Calculated properties

Within r²SCAN, scheelite-type zirconium germanate is found to have a formation energy of -2.8 eV per atom.
Within GGA-PBE, chromium tetraphosphide (CrP4) (space group C2/c) is found to have a formation energy of -0.3 eV per atom.
Within optB88-vdW, defect chalcopyrite HgIn2Te4 (space group I-4) is found to have a volume of 36 Å³ per atom. In experiments on it, the volume is 33.81 Å³/atom (diffraction).
Within LDA, BiSeI (space group Pnma) is found to have a lattice constant a of 8.508 Å, a lattice constant b of 4.154 Å and a lattice constant c of 10.358 Å. When BiSeI (Pnma) is measured, a = 8.707, b = 4.22, c = 10.584 Å (on the paper's own axes).
B11 TiAg (space group P4/nmm) was studied in vdW-DF3-opt2, where its formation energy equals -0.1 eV per atom. Experimentally, it has a formation enthalpy of -3.199 kJ/mol, or -0.01658 eV/atom (powder, direct synthesis calorimetry).
Tb3Fe5O12 (space group Ia-3d) was studied in r²SCAN (remark: 4f moments left out), where its net magnetic moment equals 0.2 μB per atom. In experiments on it, the saturation moment per atom is 0.91 μB (garnet, saturation moment at 0 K).
apatite calcium fluoride phosphate was studied in PBE0, where its lattice constant a equals 9.411 Å and its lattice constant c equals 6.866 Å. In the lab, it shows a = 9.372, c = 6.883 Å (diffraction).
Within r2SCANh, chalcopyrite silver indium sulfide (on the r2SCAN structure) is found to have a theoretical least direct gap of 1.42 eV. Experiment gives it a band gap of 1.87 eV (chalcopyrite, 300 K).
chromite (FeCr2O4) was studied in AM05, where its volume equals 10 Å³ per atom. In experiments on it, the volume is 10.50 Å³/atom (diffraction).
Within r2SCAN+rVV10, NaYbS2 (space group R-3m) is found to have a cohesive energy of 4.31 eV per atom.
Within AM05, cubic praseodymium dihydride is found to have a formation energy of -0.6 eV per atom. In the lab, it shows a formation enthalpy of -200 kJ/mol, or -0.691 eV/atom (single crystal, 298 K).
CdI2-type magnesium iodide was studied in HSEsol, where its lattice constant a equals 4.129 Å and its lattice constant c equals 7.084 Å. When it is measured, a = 4.148, c = 6.894 Å (hexagonal).
Within r2SCAN0, cesium sodium bismuth chloride (Cs2NaBiCl6) (space group Fm-3m) is found to have a theoretical band gap of 5.7 eV. Experimentally, it has an optical gap of 3.1 eV (powder, diffuse reflectance).
chalcopyrite zinc silicon phosphide (space group I-42d) was studied in vdW-DF3-opt2, where its volume equals 19 Å³ per atom.
nickel orthotellurate (Ni3TeO6) (space group R3) was studied in r²SCAN (remark: in its own antiferromagnetic order), where its net magnetic moment equals 0.0 μB per atom.
AgAsSe2 (space group R-3m) was studied in vdW-DF-cx, where its formation energy equals -0.1 eV per atom. In experiments on AgAsSe2 (phase not stated), the formation enthalpy is -54.4 kJ/mol, or -0.141 eV/atom (298 K, EMF).
rubidium hexafluorozirconate (Rb2ZrF6) (space group P-3m1) was studied in vdW-DF3-opt2 (remark: without LO-TO splitting), where its highest zone-center phonon frequency equals 569 cm⁻¹.
Within revPBE, K3NaSn3Se8 (space group P4/nbm) is found to have a formation energy of -0.8 eV per atom.
gadolinium nitride (GdN) (space group Fm-3m) was studied in rVV10, where its spin moment of Gd equals 6.86 μB. When GdN (Fm-3m) is measured, the ordered moment is 7 μB (film, 79.4 nm, for Gd, SQUID saturation magnetisation).
chalcopyrite AGSe was studied in rev-vdW-DF2, where its isotropic shear modulus equals 14.9 GPa, its isotropic Young's modulus equals 41.0 GPa, its isotropic Poisson's ratio equals 0.373, its elastic constant C11 equals 70.6 GPa, its elastic constant C12 equals 47.6 GPa and its elastic constant C13 equals 47.0 GPa. Experiment gives it a C11 of 80.1 GPa (inelastic neutron scattering), a C12 of 51.6 GPa (inelastic neutron scattering) and a C13 of 52.6 GPa (inelastic neutron scattering).
Within HSE, rock-salt tantalum carbide (space group Fm-3m) is found to have a formation energy of -0.7 eV per atom. Experiment gives it a formation enthalpy of -144 kJ/mol.
CdI2-type tin diselenide was studied in optB88-vdW, where its formation energy equals -0.3 eV per atom. In the lab, it shows a formation enthalpy of -124.7 kJ/mol (298 K).
9R-barium ruthenate was studied in revTPSS, where its spin moment of Ru equals 0.72 μB.
Within B3LYP, CdI2-type palladium ditelluride is found to have a theoretical band gap of 0.0 eV. When it is measured, the band gap is 0 eV (a metal, no gap).